Calculated properties

1. ScAl3O6 in R3, +2.4% uniaxial strain along [0001]: MACE-MPA-0 (machine-learned potential) ΔE vs. the undeformed cell 4.823 meV atom⁻¹, uniaxial stress (tension positive) 6.868 GPa
2. zinc-blende gallium mononitride in F-43m, no. 216, at 4 GPa: DFT (PBEsol) low-frequency dielectric constant 10.2 [experiment: GaN (zincblende, F-43m) at ambient pressure: static permittivity 9.3]
3. face-centered cubic palladium: PET-OMAD-S (machine-learned potential) average volume per atom 14.5 Å3/atom [experiment: volume 14.75 Å³/atom (diffraction)]
4. hexagonal tungsten silicide, -3% biaxial strain in the (0001) plane: MACE-MPA-0+D3(BJ) (machine-learned potential) average volume per atom 12.7 Å3/atom [experiment: unstrained WSi2 (I4/mmm): volume 13.48 Å³/atom (diffraction)]
5. RuCo3NiSi10 in Cm, at 12 GPa: r2SCAN+rVV10 DOS near E_F (about ±0.4 eV) 0.300 states/eV per atom
6. Cs3Ni2F7 in I4/mmm: PBE+U a-axis lattice constant 4.254 Å, cell parameter along the c axis 23.31 Å
7. MnPtTe2 in Imm2, no. 44, +3.6% biaxial strain in the (001) plane: DFT (PBE) DOS near E_F (about ±0.2 eV) 0.623 states/eV per atom, spin polarisation in the vicinity of the Fermi level -16.72 %, maximum spin magnetic moment on a single atom 3.939 μB
8. Cd3PbSe4 in Amm2, no. 38: PET-OMat-S (machine-learned potential) (remark: without LO-TO splitting) top zone-centre optical mode 165 cm-1
9. NiAs-type chromium monoantimonide in P63/mmc, no. 194: DFT (PBE) DOS near E_F (about ±0.2 eV) 0.556 states/eV per atom, avg. Fermi velocity v_F 4.672 10⁵ m/s, spin polarisation in the vicinity of the Fermi level 31.09 %, maximum spin magnetic moment on a single atom 2.846 μB [experiment: ordered moment 2.7 μB (for Cr, 298 K, neutron diffraction)]
10. cubic perovskite barium zirconium oxide: DFT (PBE) G_H 91.85 GPa, Young's modulus (Voigt–Reuss–Hill average) 228.8 GPa, c11 291.0 GPa, c12 78.96 GPa, c44 83.45 GPa [experiment: shear modulus 97.2 GPa (polycrystal, 96% dense, 298 K), Young's modulus 240.5 GPa (polycrystal, 96% dense, 298 K)]
11. Rh3Se8 in R-3, no. 148: MACE-MPA-0 (machine-learned potential) average volume per atom 20.3 Å3/atom [experiment: volume 19.29 Å³/atom (diffraction)]
12. RuRhCo2 in P3m1, no. 156: DFT (PBEsol) a-axis lattice constant 2.618 Å, cell parameter along the c axis 8.170 Å, D_calc 11.02 g/cc, mean nearest-neighbour (NN) spacing 2.483 Å, shortest Co–X distance (X in the first shell) 2.422 Å, longest Co–X distance (X = first-shell neighbor) 2.618 Å